First-principles data

Calculations on the Mo-Pt compound MoPt2 (I4/mmm) with rev-vdW-DF2 yield a volume of 15.6 Å³ per atom. Experimentally, MoPt2 (Immm) has a volume of 15.06 Å³/atom (diffraction).
Calculations on Bi3 Ga3 Se2 Te4 (P-1) with PET-OMAD-S (machine-learned potential) yield a volume of 27.8 Å³ per atom.
With HSE03, we obtain for C1 Ge4 Sn3 (P3m1) a volume of 24.1 Å³ per atom.
With r2SCAN+D3(BJ), we obtain for Mo1 Re1 S3 Se1 (P3m1) a volume of 18.2 Å³ per atom.
Calculations on Ba2AgCuTe2F2 (P-4m2) (at 4 GPa) with r2SCAN+D3(BJ)-ATM yield a volume of 22.1 Å³ per atom.
With HSE06 hybrid DFT, we obtain for Cs4Sn4BrCl11 (Pm) a volume of 33.9 Å³ per atom.
With DFT-LDA, we obtain for the Mo-Pt-Ni compound Mo2PtNi (Pmmm) a volume of 13.7 Å³ per atom.
Calculations on the cobalt palladium silicide CoPdSi (P4/nmm) with r2SCAN meta-GGA yield a volume of 12.5 Å³ per atom.
Calculations on LiNbO3-type ZnTiO3 (R3c) with GGA-PBEsol yield a volume of 10.2 Å³ per atom.
Calculations on Li3PSe4 (I-42m) with GGA-PBEsol yield a volume of 22.4 Å³ per atom.
With PBEsol+D3, we obtain for wurtzite SiC (under uniaxial strain of +0.5% in the [11-20] direction) a volume of 10.4 Å³ per atom. Measurements on unstrained SiC (P63mc) find a volume of 10.34 Å³/atom (diffraction).
With r2SCAN+D4, we obtain for BSe (R-3m) (-0.8% biaxial strain in the (0001) plane) (remark: doubtful: the cell may not be fully relaxed) a volume of 16.0 Å³ per atom.
Calculations on the potassium rubidium silver oxide KRbAg2O4 (Amm2) with GGA-PBEsol yield a volume of 20.0 Å³ per atom.
Calculations on the Y-Zn-Ni compound YZn3Ni2 (Cmmm) with r2SCAN+rVV10 yield a volume of 14.9 Å³ per atom.
With GGA-PBEsol, we obtain for CaO2 (Cmcm) a volume of 13.9 Å³ per atom.
With PET-MAD-S 1.6 (machine-learned potential), we obtain for the lead tin sulfide Pb3SnS4 (R-3m) (at p = 6 GPa) a volume of 24.0 Å³ per atom.